CuRhO2 (R-3m): calculated and measured properties

### Volume
| source | value | notes |
|---|---|---|
| LDA | 11.18 Å³/atom | calculated |
| PET-OMAD-S (machine-learned potential) | 10.05 Å³/atom | calculated |
| PBE | 10.53 Å³/atom | calculated |
| r²SCAN+U | 10.34 Å³/atom | calculated |
| PBEsol | 9.966 Å³/atom | calculated |
| experiment | 11.71 Å³/atom | diffraction |

### Lattice constant c
| source | value | notes |
|---|---|---|
| PBEsol | 14.34 Å | calculated |
| experiment | 17.09 Å | - |
| experiment | 17.165 Å | CsCl2I type |
| experiment | 17.094 Å | powder X-ray diffraction at room temperature |

### Band gap
| source | value | notes |
|---|---|---|
| PBE | 0.22 eV | calculated |
| GLLB-SC | 1.24 eV | calculated |
| r²SCAN+U | 0.94 eV | calculated |
| PBEsol | 0.23 eV | calculated |
| LDA | 0.25 eV | calculated |
| experiment | 1.9 eV | 3-layer polytype, powder, absorption edge in diffuse reflectance |

### Lattice constant a
| source | value | notes |
|---|---|---|
| PBEsol | 3.103 Å | calculated |
| experiment | 3.082 Å | powder X-ray diffraction at room temperature |
| experiment | 3.08 Å | - |